Calculated properties

Q: What does PBE+U give for rhombohedral Fe4 Mg1 Ni1 O8 (space group R3m)?
A: The magnetic moment is 0.9 μB per atom.
Experimentally, Fe4 Mg1 Ni1 O8 (alloy, Fd-3m) has a saturation moment per atom of 0.2132 μB (nanostructure, 5 K, SQUID saturation magnetization).

Q: What does vdW-DF-C09 give for Ba2La2CdO6 (space group I4/mmm) (on the lattice of Ba2La2MnO6) (remark: doubtful)?
A: The density of states within about 0.4 eV of the Fermi level is 0.093 states/eV per atom.

Q: What does r²SCAN give for orthorhombic Al1 B5 N3 P3 (space group Amm2)?
A: The density of states within about 0.4 eV of the Fermi level is 0.279 states/eV per atom.

Task: estimate the PBE result for Sr2TiNbO6 (space group P4/mmm) (+2.25% biaxial strain in the (001) plane).
Answer: strain normal to the (001) plane -1.161 %